Calculated properties

| Crystal | Space group | System | Functional | Remark | Result | experiment |
|---|---|---|---|---|---|---|
| AgSc2CSn | P4/mmm | - | DFT (PBEsol) | - | electronic DOS in a window of about ±0.2 eV centered on the Fermi energy 0.405 states/eV per atom; Hill shear modulus 60.83 GPa; modulus of elasticity (Hill average) 153.3 GPa; elastic stiffness c11 217.7 GPa; elastic stiffness c12 47.97 GPa; elastic stiffness c13 60.73 GPa | - |
| niobium tungsten telluride NbWTe4 | - | freestanding sheet, uniaxial strain of +0.5% in the sheet plane, transverse to the shortest primitive vector | WC | - | electronic DOS in a window of about ±0.2 eV centered on the Fermi energy 0.690 states/eV per atom | - |
| B2 CoAl | Pm-3m | - | DFT (PBEsol) | - | electronic DOS in a window of about ±0.2 eV centered on the Fermi energy 0.490 states/eV per atom; average band velocity magnitude at E<sub>F</sub> 3.107 10⁵ m/s; energy relative to the P213 phase -182.8 meV per atom | - |
| cubic Y<sub>3</sub>ZrO | Pm-3m, no. 221 | - | DFT-LDA | - | electronic DOS in a window of about ±0.2 eV centered on the Fermi energy 1.223 states/eV per atom; Hill shear modulus 44.62 GPa; modulus of elasticity (Hill average) 114.6 GPa; elastic stiffness c11 125.5 GPa; elastic stiffness c12 70.37 GPa; elastic stiffness c44 61.58 GPa | - |
| monoclinic Ni<sub>2</sub>AgCu<sub>5</sub> | C2/m, no. 12 | - | DFT (r2SCAN) | - | electronic DOS in a window of about ±0.2 eV centered on the Fermi energy 0.469 states/eV per atom; degree of spin polarisation around E<sub>F</sub> -25.19 %; maximum site-projected spin moment 0.437 μB | - |
| orthorhombic WAlO<sub>4</sub> | Cmmm, no. 65 | - | r²SCAN+rVV10 | - | electronic DOS in a window of about ±0.2 eV centered on the Fermi energy 0.156 states/eV per atom | - |
| tetragonal ordered Sr<sub>0.2</sub>Ca<sub>0.8</sub>Ag | P4/mmm, no. 123 | (001) plane strained biaxially by -1% | mTASK | - | electronic DOS in a window of about ±0.2 eV centered on the Fermi energy 0.620 states/eV per atom | - |
| trigonal Ce<sub>2</sub>O<sub>2</sub>S | P-3m1, no. 164 | (0001)-plane biaxial strain: +3%, cell clamped out of plane | DFT (PBEsol) | doubtful | electronic DOS in a window of about ±0.2 eV centered on the Fermi energy 2.780 states/eV per atom | - |
| tetragonal TmMn<sub>2</sub>Ge<sub>2</sub> | I4/mmm, no. 139 | - | DFT (PBEsol) | - | electronic DOS in a window of about ±0.2 eV centered on the Fermi energy 2.440 states/eV per atom; degree of spin polarisation around E<sub>F</sub> -80.67 %; maximum site-projected spin moment 2.030 μB | ordered moment = 6.63 μB (polycrystal, for Tm, 2 K, neutron powder diffraction) |
| orthorhombic Al<sub>5</sub>N<sub>3</sub>PAs | Imm2, no. 44 | (010) plane strained biaxially by +1% | OFR2 | - | electronic DOS in a window of about ±0.2 eV centered on the Fermi energy 0.034 states/eV per atom | - |
| Sc2Ag | I4/mmm | - | DFT (PBEsol) | - | electronic DOS in a window of about ±0.2 eV centered on the Fermi energy 1.916 states/eV per atom; average band velocity magnitude at E<sub>F</sub> 1.962 10⁵ m/s | - |
| monoclinic Ba<sub>2</sub>Zn<sub>2</sub>Pb | C2/c, no. 15 | - | SOGGA | - | electronic DOS in a window of about ±0.2 eV centered on the Fermi energy 0.672 states/eV per atom | - |
| monoclinic TiMo<sub>2</sub>Si<sub>3</sub>Ge<sub>3</sub> | C2, no. 5 | +2.4% [010] uniaxial strain | DFT-LDA | - | electronic DOS in a window of about ±0.2 eV centered on the Fermi energy 0.395 states/eV per atom; elastic strain energy 7.406 meV per atom; σ<sub>uniaxial</sub> (tensile > 0) 6.763 GPa | - |
| tetragonal Ir<sub>4</sub>Co<sub>5</sub>Ni | P4/mmm, no. 123 | - | DFT (PBEsol) | - | electronic DOS in a window of about ±0.2 eV centered on the Fermi energy 1.303 states/eV per atom; degree of spin polarisation around E<sub>F</sub> -16.95 %; maximum site-projected spin moment 1.412 μB | - |
| rhombohedral Ti<sub>2</sub>InN | R3m, no. 160 | (11-20) plane strained biaxially by -1.5% | DFT-LDA | - | electronic DOS in a window of about ±0.2 eV centered on the Fermi energy 0.580 states/eV per atom; average band velocity magnitude at E<sub>F</sub> 2.620 10⁵ m/s | - |
| ordered NbS<sub>1.5</sub>Te<sub>0.5</sub> | - | two-dimensional crystal | hybrid DFT (HSE06) | - | electronic DOS in a window of about ±0.2 eV centered on the Fermi energy 0.399 states/eV per atom | - |